Simulation summary

NaInO₂ in R-3m by revPBE+D3(BJ) (remark: doubtful) -> orientationally averaged effective hole mass (harmonic average) 1.533 m0
epsilon-InSe in P-6m2, +2% biaxial strain in the (0001) plane, other dimensions held by B3PW91 -> theoretical direct band gap 1.025 eV [expt.: unstrained InSe (P-6m2): band gap 1.31 eV (4 K, near-band-edge photoluminescence peak)]
FePt in R-3m by GGA-PBEsol -> density of states N(E) averaged over approximately E_F ± 0.2 eV 0.776 states/eV per atom, ⟨v_F⟩ 4.356 10⁵ m/s, electron spin polarization in an energy window around E_F -49.45 %, largest atomic spin magnetic moment 2.829 Bohr magnetons, energy relative to the CsCl-type phase -82.85 meV atom⁻¹ [expt.: FePt (P4/mmm): ordered moment 2.8 μB (for Fe)]
HfZr₃O₈ in Amm2, +1.5% uniaxial deformation along [010] by HSE06@PBE -> theoretical energy band gap 6.08 eV